DFT results

According to PBEsol, CuSn3Zr5 [P63/mcm, No. 193] (-3% uniaxial strain along [11-20]) has a lattice constant c of 5.841 angstrom, a calculated density of 8.018 g cm⁻³, an average nearest-neighbor distance of 2.784 angstrom, a minimum distance from Sn to its nearest neighbors of 2.852 angstrom, a longest Sn bond length in the first coordination shell of 3.100 angstrom and a strain averaged over the two transverse directions of 0.803 %. As measured, unstrained CuSn3Zr5 (P63/mcm) has a = 8.6, c = 5.868 Å (X-ray diffraction).

At the PET-OMat-S (machine-learned potential) level, κ-AlCFe3 shows a bulk modulus K of 217 GPa.